Simulation summary

HSE predicts that βII-Li₃VO₄ has a calculated Eg^dir of 5.666 eV. Experimentally, Li3VO4 (Pmn21) has an optical gap of 3.87 eV (single crystal, UV-visible transmission edge).
LDA predicts that CaCdS2O8 (Amm2) has a calculated energy gap of 3.40 eV.